DFT results

| formula | symmetry | system | method | result | measured |
|---|---|---|---|---|---|
| NbO6Sr2Ti | P4/mmm | - | MACE-MPA-0 (machine-learned potential) | V/N 13.0 Å^3/atom | - |
| Bi4O4TeSe | Cmmm | +2% uniaxial strain along [010] | r²SCAN | distance from tellurium to the furthest atom in its first coordination sphere 3.932 Å; average Poisson strain -0.374 % | - |
| Al2O6ScY | P4/mmm | - | r²SCAN | CBM effective mass 0.77 m₀ | - |
| h-BN | P63/mmc | -0.8% uniaxial strain along [1-100] | GFN1-xTB (tight binding) | CBM effective mass 0.71 m₀ | - |
| H2KLiO2 | Amm2 | pressurized to 6 GPa | HSE06@PBE | calculated direct band gap 5.282 eV | - |
| NbS2Se6W3 | P3m1 | +3.6% biaxial strain parallel to (0001) | GFN1-xTB (tight binding) | DOS near EF (about ±0.4 eV) 0.319 states/eV per atom; strain energy 25.48 meV per atom; direction-averaged in-plane stress σip (positive for tension) 5.950 GPa | - |
| RuSi4Ti | R-3m | - | MACE-MPA-0 (machine-learned potential) | isotropic shear modulus μ (Hill approximation) 39.28 GPa; E_Hill 105.1 GPa; elastic stiffness constant C11 124.2 GPa; elastic stiffness constant C12 87.36 GPa; elastic stiffness constant C13 89.76 GPa; elastic stiffness constant C33 230.8 GPa | - |
| orthorhombic tridymite (SiO2) | C2221 | - | PBE+D3 | V/N 13.8 Å^3/atom | volume 15.08 Å³/atom (diffraction) |